Calculated properties

Formula, Symmetry, Theory, Result, expt.
VSi₂, No. 139, r²SCAN, mean atomic volume 12.6 Å3/atom, VSi2 (P6422): volume = 12.82 Å³/atom (diffraction)
TaKN₂, No. 33, r²SCAN, formation energy -1.12 eV atom⁻¹, -